formula & symmetry & system & functional & remark & result & experiment \\
\hline
WZrGe & P$\bar{6}$2m & at the lattice parameters of TiWGe & rev-vdW-DF2 & - & N(E) within ~0.2 eV of E$_F$ 0.862 states/eV per atom & - \\
Al$_2$MgGeN$_4$ & I$\bar{4}$2m & +1.5% isotropic strain within the (100) plane & AM05 & - & V/N 11.3 Å³/atom & - \\
Mo$_4$S$_7$Te & R3m & - & PBEsol & without LO-TO splitting & highest phonon wavenumber at q = 0 (without LO–TO splitting) 441 cm-1 & - \\
NbZrN$_2$ & P4/mmm & +1.12% [110]/[001] shear strain & revTPSS & - & calculated energy band gap 0.00 eV & - \\
Cu2ZnSnS4 & I-4 & - & LDA & - & softest optical mode frequency at q = 0 (negative if unstable) 76.56 cm-1 & - \\
cubic SrCl$_2$ & - & +2.4% equibiaxial strain in (111), other strain components zero & PET-OMat-S+D3(BJ) (machine-learned potential) & - & strain energy E$_s$ 7.766 meV per atom; average in-plane stress (tensile positive) 1.699 GPa & - \\
Ag$_2$Hf & P6/mmm & - & HSE06 & - & N(E) within ~0.2 eV of E$_F$ 0.527 states/eV per atom; average Fermi velocity 5.834 10⁵ m/s; Voigt–Reuss–Hill shear modulus 43.21 GPa; Hill Young's modulus E$_H$ 114.8 GPa; C$_{11}$ 196.2 GPa; C$_{12}$ 93.11 GPa & - \\
Be$_2$Si$_2$As$_3$P & C2 & - & r2SCAN & - & ε$_s$ 10.4 & - \\
CuMgP & F$\bar{4}$3m & - & OFR2 & - & harmonic mean of the directional hole effective masses 0.252 m_0 & - \\
Cs$_3$PS$_3$ & R3m & - & r2SCAN & - & V/N 34.4 Å³/atom & - \\
alpha-quartz GeO$_2$ & P3$_1$21 & +4.5% [1$\bar{1}$00]/[11$\bar{2}$0] shear strain & HSE06 & - & calculated energy band gap 5.42 eV & unstrained GeO2 (hexagonal, quartz type, P3121): band gap = 6.6 eV \\
AlGaAsSb & P3m1 & -1.2% isotropic strain within the (0001) plane & r2SCAN+D4 & - & V/N 25.1 Å³/atom & - \\
ZnNiCoZr & F$\bar{4}$3m & [111] axis strained uniaxially by +0.5% & MS-B86bl & - & N(E) within ~0.2 eV of E$_F$ 0.841 states/eV per atom; average Fermi velocity 2.963 10⁵ m/s & - \\
GaCuC$_4$N$_4$ & P$\bar{4}$3m & [111] axis strained uniaxially by +1.5% & HSE06 & - & calculated smallest valence-to-conduction band gap at the same k-point 4.775 eV & - \\
PtTiSi & P6$_3$mc & - & PBEsol+DMFT & - & largest screened d-shell local moment in the paramagnetic phase 0.106 μ_B; max. d-shell μ$_{inst}$ 1.605 μ_B; quasiparticle mass renormalisation 1.178 & - \\
SrRhNi & Imma & - & HSE06 & - & calculated energy band gap 0.00 eV & - \\
IrRu$_2$W & Cmcm & - & MACE-MPA-0 (machine-learned potential) & - & softest optical mode frequency at q = 0 (negative if unstable) 100.1 cm-1 & - \\
Zn$_4$YLa$_3$Ca$_4$ & Cm & - & PBEsol & doubtful: it relaxed to a cell whose proportions differ from the given one's by over 8% & polycrystalline longitudinal sound velocity 3.719 km s⁻¹; v$_t$ (polycrystal) 2.201 km s⁻¹; θ$_D$ from the mean sound velocity 237.8 K & - \\
InAcS$_2$ & P2$_1$/m & - & r2SCANh & - & calculated smallest valence-to-conduction band gap at the same k-point 2.346 eV & - \\
RhIr$_3$Sr$_2$ & R$\bar{3}$m & - & PBEsol & - & N(E) within ~0.2 eV of E$_F$ 1.000 states/eV per atom; Voigt–Reuss–Hill shear modulus 56.77 GPa; Hill Young's modulus E$_H$ 151.9 GPa; C$_{11}$ 237.1 GPa; C$_{12}$ 138.9 GPa; C$_{13}$ 106.5 GPa & - \\
NiRhTi$_2$ & P4/mmm & - & r2SCAN & - & compression modulus 190 GPa & - \\
Tl$_2$LiNa$_2$Br$_5$ & C2/m & - & PBEsol & - & ΔH$_f$ -1.32 eV per atom & - \\
Cd2Fe3Si & R-3m & +2.4% biaxial strain in the (0001) plane, other dimensions held & PBEsol & - & calculated energy band gap 0.00 eV & - \\
Al$_7$Cu$_2$ & P$\bar{3}$1m & - & HSE06 & doubtful: it includes the strain energy of another functional's geometry & ΔH$_f$ -0.04 eV per atom & - \\
In2Sc5TiAg4 & I4/mmm & - & HISS & - & N(E) within ~0.4 eV of E$_F$ 0.430 states/eV per atom; spin polarization ratio near the Fermi energy 4.43 %; highest spin moment of any atom 1.753 μ_B & - \\
AlIn$_3$As$_2$Sb$_2$ & Pmm2 & - & r2SCAN & - & first-shell Sb bond distance (max.) 2.798 Å & - \\
Ga$_3$La$_2$Ca & P4/mmm & [001] axis strained uniaxially by +1.2% & r2SCAN & - & softest optical mode frequency at q = 0 (negative if unstable) 57.27 cm-1 & - \\
Ga4Sb3P & P-43m & - & HSE06 & - & calculated energy band gap 0.55 eV & - \\
ScLu$_3$Se$_3$O$_4$ & Amm2 & at the lattice parameters of Lu$_3$ScS$_3$O$_4$ & r2SCAN & doubtful: the k-mesh, or the interpolation on it, may be too coarse & ε$_∞$ (isotropic average) 11.87 & - \\
SnGe$_4$SiN$_8$ & R3m & - & PBEsol & - & V/N 10.2 Å³/atom & - \\
kesterite SnZnCu$_2$Se$_4$ & - & - & r2SCAN+D3(BJ) & - & V/N 22.7 Å³/atom & SnZnCu2Se4 (I-42m): volume = 22.93 Å³/atom (diffraction) \\
Pb$_2$PtCaO$_6$ & Cmmm & +4.5% strain along the [100] axis, no transverse cell relaxation & r2SCAN & - & softest optical mode frequency at q = 0 (negative if unstable) 44.53 cm-1 & - \\